Q: What does GGA-PBEsol give for B1 GdN?
A: The volume is 15 Å³ per atom.
Experiment gives it a volume of 15.62 Å³/atom (diffraction).

Task: estimate the GGA-PBEsol result for a (001) slab of clinoenstatite-type MgGeO3 (t_film = 5.1 Å) (remark: doubtful: the cells may differ in a second way, such as a distortion that only some of them made, so their differences needn't come from the stated change).
Answer: ionization energy 6.7 eV

Q: What does HSE06@PBE give for As2Te3 (C2/m)?
A: The calculated smallest direct gap is 0.803 eV.
In experiments on As2Te3 (C2/m), the band gap is 1.0 eV (298 K).

Q: What does GGA-PBE give for the (0001) surface of hcp Ag (P63/mmc) (14.4 Å film)?
A: The surface energy is 0.7 J/m².
As measured, Ag (Fm-3m) has a mean surface energy of 1.14 J/m² (crystal-vapour).